Computed values

Ni substituting for Co (site 2 of 2) in TaWCo6 (P-6m2) (8.33% Ni) was studied in PBE, where its N(E) within ~0.4 eV of EF equals 0.841 states/eV per atom, its electron spin polarization in an energy window around EF equals -16.59 %, its total magnetization of the cell equals 4.137 μ_B and its maximum spin magnetic moment on a single atom equals 0.497 μ_B.

hexagonal Nb3Te4(0001) (P63/m, no. 176) (3.6 Å film) was studied in PBEsol, where its surface energy per unit area equals 0.61 J/m².

rhombohedral ordered Na0.5Li0.5Ta0.5Nb0.5S3 (R3, no. 146) was studied in PET-OMat-S (machine-learned potential), where its formation energy equals -0.91 eV atom⁻¹.

Within PBEsol+D3(BJ), the (100) surface of rutile GeO2 (P42/mnm) (6.6 Å film) is found to have an E_vac − E_CBM of 5.94 eV.

Within PBE, the (110) surface of InN (F-43m) (7.0 Å film) is found to have an ionization energy of 5.14 eV.

trigonal YGaIn4N6 (P-3m1, no. 164) was studied in PET-OMAD-S+D3(BJ) (machine-learned potential), where its second-order elastic constant C44 equals 91.83 GPa, its max. Γ phonon freq. (computed cell) equals 599.2 cm-1, its νH equals 0.293, its longitudinal sound velocity vl (polycrystalline) equals 6.087 km/s, its aggregate shear-wave velocity VS equals 3.292 km/s and its ΘD (elastic) equals 476.8 K.

Within PET-OMat-S+D3(BJ) (machine-learned potential), the Se_{S}^{×} defect (site 1 of 2) in orthorhombic ordered W0.75Mo0.25SSe (Pmm2, no. 25) (24-atom cell, from the pure elements) is found to have a ΔEf of 0.55 eV.

hexagonal MoRuP(10-10) (P-62m, no. 189) (5.2 Å film) was studied in r2SCAN+rVV10 (remark: doubtful: it includes the strain energy of another functional's geometry), where its surface energy per unit area equals 2.94 J/m².

The Vac_{Sc}^{×} defect in rhombohedral In2ScGaO6 (R3, no. 146) (40-atom cell, from the pure elements) was studied in r2SCAN (remark: doubtful: it includes the strain energy of another functional's geometry), where its ΔEf equals 13.98 eV.

monoclinic PbZnS2(010) (Cm, no. 8) (7.5 Å film) was studied in PBE (remark: doubtful: the cells may differ in a second way, such as a distortion that only some of them made, so their differences needn't come from the stated change), where its calculated bandgap energy equals 2.10 eV.

Hf substituting for Sc (site 3 of 4) in YSc4InN6 (Cm) (1 in 8) was studied in PBEsol, where its calculated maximum bandgap in the neighbourhood of the Fermi energy equals 0.584 eV and its calculated highest occupied to lowest unoccupied eigenvalue gap equals 0.000 eV.

Within PBE, 4H-germanium(0001) (6.7 Å film, hydrogen-capped) is found to have an E_vac − E_CBM of 4.07 eV.

A neutral Sb-on-Cu antisite (site 1 of 2) in Cu3SbSe4 (I-42m) (32-atom cell) was studied in LDA, where its N(E) within ~0.4 eV of EF equals 0.403 states/eV per atom.

Within PET-OMat-S (machine-learned potential), Ga substituting for Sn in TiSn2Se6 (P-3m1) (1 in 8) (remark: doubtful: it includes the strain energy of another functional's geometry) is found to have a substitutional energy of 0.57 eV.

Within WC, wurtzite boron nitride(10-10) (4.4 Å film) is found to have an E_vac − E_CBM of 1.25 eV. When BN (cubic, F-43m) is measured, the electron affinity is -0.3 eV.

Within PBEsol, orthorhombic K2Au3(100) (Immm, no. 71) (9.7 Å film) is found to have a WF of 2.99 eV.

Within PBE, AgCuZn2 (P4/mmm) is found to have a bulk elastic modulus of 101 GPa.

The C_{i}^{×} defect in L12 TaIr3 (Pm-3m, no. 221) (32-atom cell, Ir-rich) was studied in r2SCAN (remark: doubtful), where its ΔEf equals 2.50 eV.

Sn3GeSi2N8 (Pm) was studied in HSE06, where its calculated maximum bandgap in the neighbourhood of the Fermi energy equals 2.495 eV and its calculated highest occupied to lowest unoccupied eigenvalue gap equals 2.495 eV.

Within PBE, monoclinic Pd3BiSbSe2 (C2/m, no. 12) is found to have an average distance d_avg from Bi to the 6 nearest atoms of 3.031 Å and an average distance d_avg from Sb to the 6 nearest atoms of 2.784 Å.

The Vac_{Ti}^{×} defect in osbornite (titanium(III) nitride) (32-atom cell) was studied in PBE, where its N(E) within ~0.4 eV of EF equals 0.412 states/eV per atom.

orthorhombic aluminum orthotantalate (Cmc21, no. 36) was studied in MACE-MPA-0 (machine-learned potential), where its mean atomic volume equals 12.2 Å^3/atom. In the lab, AlTaO4 (C2/m) shows a volume of 11.73 Å³/atom (diffraction).

Within HSE06@PBE, wurtzite BeO (P63mc) is found to have a calculated bandgap energy of 9.52 eV. Measurements on it find a band gap of 10.59 eV (wurtzite).

Within PBE, orthorhombic Mo2Fe (Fmmm, no. 69) (remark: doubtful) is found to have a N(E) within ~0.2 eV of EF of 0.699 states/eV per atom and an average band velocity magnitude at EF of 5.214 10⁵ m/s.

Within LDA, rhombohedral SiTiN2(11-20) (R-3m, no. 166) (6.9 Å film) is found to have a WF of 4.39 eV.

Within PBEsol, orthorhombic ordered Hf0.75Ti0.25 (Imm2, no. 44) is found to have an average distance d_avg from Ti to the 12 nearest atoms of 3.061 Å.

Within PBEsol, orthorhombic Ag3CuAu2In2 (Pmm2, no. 25) is found to have a mass density of 11.95 g/cm3, a mean distance to the closest neighbouring atom of 2.784 Å, a length of lattice vector a of 2.991 Å and an average distance d_avg from Au to the 10 nearest atoms of 2.901 Å.

Within SevenNet-0 (machine-learned potential), the Vac_{Mg}^{×} defect (site 3 of 8) in trigonal magnesium monosulfide (P3m1, no. 156) (64-atom cell, Mg-rich) is found to have a ΔEf of 5.14 eV.

Within PBE+D3(BJ), a sheet of monoclinic PTeAsSe2 (Cm, no. 8) (1 layer) is found to have a mean distance to the closest neighbouring atom of 2.509 Å, a vertical distance between the top and bottom atoms of 5.554 Å, a length of lattice vector a of 3.745 Å and a b lattice parameter of 9.542 Å.

Within PBEsol, L12 Fe3Pt(111) (Pm-3m, no. 221) (6.5 Å film) (remark: doubtful: it includes the strain energy of another functional's geometry) is found to have a surface energy per unit area of 2.28 J/m².

Within LDA, monoclinic ordered Na0.75Li0.25H2OCl (C2/m, no. 12) (remark: doubtful: it includes the strain energy of another functional's geometry) is found to have a ΔE_mix vs. Cmcm LiH2OCl and Cmcm NaH2OCl of 2.436 meV atom⁻¹.

Within PBEsol, trigonal HfMoCN (P3m1, no. 156) is found to have a N(E) within ~0.2 eV of EF of 0.354 states/eV per atom and an average band velocity magnitude at EF of 3.592 10⁵ m/s.